crystal & space group & case & lab value & functional & remark & result \\
\hline
Cs$_{6}$OTe$_{2}$ & Fm$\bar{3}$m, no. 225 & - & - & r²SCAN+D3(BJ)-ATM & without LO-TO splitting & highest-frequency Γ mode without LO–TO splitting 247 cm-1 \\
HgYAuGa & F$\bar{4}$3m, no. 216 & - & - & PET-OMat-S (machine-learned potential) & - & formation enthalpy -0.45 eV atom⁻¹ \\
MnCoPtNi & Pmmm & +1.5% biaxial strain in the (001) plane & - & LDA & - & density of electronic states g(E) within roughly 0.2 eV on either side of the Fermi level 1.436 states/eV per atom; average Fermi velocity 2.382 10⁵ m/s; spin polarisation in the vicinity of the Fermi level -16.84 %; largest atomic spin magnetic moment 3.281 μB \\
In$_{3}$PAs$_{2}$ & Imm2, no. 44 & - & In3PAs2 (alloy, F-43m): band gap = 0.7 eV (0 K, transmission edge and photoluminescence) & rMS-RPBEl & doubtful: the gap is so narrow that the bands may be crossed or inverted & theoretical band gap 0.04 eV \\
GaAlSSe2 & Cc & -3% biaxial strain in the (001) plane & - & PBEsol & - & cell volume per atom 22.3 Å³/atom \\
AgGa3As2Se2 & P-4m2 & - & - & PBEsol0 & - & theoretical band gap 1.61 eV \\
MgCd$_{3}$Te$_{3}$Se & R3m, no. 160 & - & - & PBEsol & doubtful & average electronic part of the relative permittivity 7.704; mean long-wavelength refractive index 2.776 \\
Rh$_{2}$Ru & Immm, no. 71 & - & - & PET-OMAD-S (machine-learned potential) & - & shear modulus (VRH average) 194.4 GPa; Young's modulus E in the Hill approximation 477.2 GPa; Voigt-Reuss-Hill Poisson ratio ν$_{VRH}$ 0.227; v$_{L}$ (polycrystal) 6.597 km s⁻¹; S-wave velocity of the polycrystalline material 3.919 km s⁻¹; Θ$_{D}$ (elastic) 543.7 K \\
CaIrGaMg & R3m, no. 160 & - & - & HSE06 & - & theoretical band gap 0.00 eV \\
SnGe7C4 & P3m1 & +1% uniaxial strain along [11-20], other dimensions held & - & PBEsol+SOC & - & density of electronic states g(E) within roughly 0.4 eV on either side of the Fermi level 0.157 states/eV per atom \\
Ni$_{3}$Ga$_{2}$Al & P$\bar{3}$m1, no. 164 & - & - & PBEsol & - & formation enthalpy -0.50 eV atom⁻¹ \\
BaMg$_{4}$Ge$_{2}$Si & P4/mmm, no. 123 & - & - & PET-MAD-S 1.6 (machine-learned potential) & - & cell volume per atom 23.3 Å³/atom \\